Simulation summary

Nb$_{8}$Ni(100) surface (space group I4/mmm), slab thickness = 9.6 Å | PBEsol | N(E) within ~0.2 eV of E$_{F}$: 1.245 states/eV per atom
N$_{4}$Si$_{2}$Sn (space group P2$_{1}$/m) | PBEsol+D3 | directionally averaged hole effective mass (harmonic mean): 1.227 m_0
Cu3VSeS3 (space group R3m) | PBEsol | atomic volume: 19.2 Å^3/atom
MoS$_{5}$Te$_{3}$W$_{3}$ (space group P3m1), Sc$_\text{W}$ defect (site 1 of 3), site fraction 1/9 | PBEsol+SOC (remark: doubtful) | cell spin magnetic moment: 0.035 Bohr magnetons | largest atomic spin magnetic moment: 0.005 Bohr magnetons
SrRh2P2 (space group I4/mmm) | r²SCAN | a-axis lattice constant: 3.929 Å | lattice parameter c: 11.95 Å [lab value: a = 3.937, c = 11.715 Å (single crystal, 297.9 K, single-crystal X-ray diffraction)]
Al$_{10}$NiPtTi$_{2}$ (space group I4/mmm) | HSEsol | theoretical E$_{g}$: 0.00 eV
MgScY$_{2}$(110) surface (space group P4/mmm), slab thickness = 5.0 Å | optPBE-vdW | γ$_{surf}$: 0.99 J/m^2
SeTeY$_{2}$ (space group P4mm), V$_\text{Se}^{×}$ defect, 32-atom simulation cell, with respect to the elemental phases | OFR2 (remark: doubtful: it includes the strain energy of another functional's geometry) | defect formation energy: 4.15 eV
Ag$_{4}$Al$_{3}$ (space group R3), H$_\text{i}^{×}$ defect, 28-site supercell | HSE06 | N(E) within ~0.4 eV of E$_{F}$: 0.247 states/eV per atom
Co$_{3}$SnTa$_{2}$, film, in (10$\bar{1}$0) orientation,, with a thickness of about 13 Å, orientation given in the ordered crystal's own axes | PBEsol | theoretical E$_{g}$: 0.00 eV
GaMgNi$_{2}$(110) surface (space group P4/mmm), slab thickness = 8.3 Å | HISS+SOC | theoretical E$_{g}$: 0.00 eV
Ti5Rh (space group P4/mmm), W substituting for Ti (next to 1 Rh and 12 Ti), 1 in 20 | PBEsol | N(E) within ~0.4 eV of E$_{F}$: 1.354 states/eV per atom